Simulation summary

We ran SevenNet-l3i5 (machine-learned potential) on GaNbO6Sn2 (space group P4/mmm) and found that its atomic volume is 12.9 Å^3/atom.
We ran PBEsol on CoNi2Ru (space group P3m1) and found that its atomic volume is 11.3 Å^3/atom.
When Mn6O12SbV (space group C2/m) is calculated with PBE+U, the atomic volume is 10.9 Å^3/atom.
When Cd4Pb2Se3Te3 (space group P3m1) is calculated with PBEsol, the atomic volume is 34.4 Å^3/atom.
We ran PBE on TaNbN2 (space group P-6m2) (P-6m2 order with 25% unlike pairs) and found that its atomic volume is 10.9 Å^3/atom.
We ran PBE on NiPt3Si4 (space group I4mm) and found that its atomic volume is 14.1 Å^3/atom.
When ordered Sn1.5Ge0.5C (space group Pm) is calculated with PBE, the atomic volume is 20.4 Å^3/atom.
Experiment gives NiO (Fm-3m) a volume of 9.08 Å³/atom (diffraction). We ran LDA on NiO (space group F-43m) and found that its atomic volume is 10.2 Å^3/atom.
Measurements on unstrained ClLi (Fm-3m) find a volume of 17.00 Å³/atom (diffraction). When B1 ClLi (+0.8% biaxial strain in the (110) plane) is calculated with rSCAN, the atomic volume is 16.9 Å^3/atom.
When HfMnGe (space group P-62m) (+0.75% uniaxial strain along [0001]) is calculated with PET-OMat-S (machine-learned potential), the atomic volume is 16.0 Å^3/atom.
We ran r²SCAN+D4 on TeBr2 (space group P42/mnm) and found that its atomic volume is 42.7 Å^3/atom.
Experimentally, NiZr (Cmcm) has a volume of 16.65 Å³/atom (diffraction). We ran PET-MAD-S 1.6 (machine-learned potential) on CsCl-type NiZr and found that its atomic volume is 16.3 Å^3/atom.
When O8SiSnTi2 (space group Pmmm) (at 16 GPa) is calculated with PBEsol, the atomic volume is 9.7 Å^3/atom.
We ran MACE-MPA-0 (machine-learned potential) on ordered TiGe0.5Si1.5 (space group C222) (-1.2% uniaxial strain along [001]) and found that its atomic volume is 14.4 Å^3/atom.
We ran PBEsol on CGe3Ta4 (space group P-43m) and found that its atomic volume is 21.1 Å^3/atom.
When MgSb2Si (space group R3m) is calculated with LDA, the atomic volume is 29.9 Å^3/atom.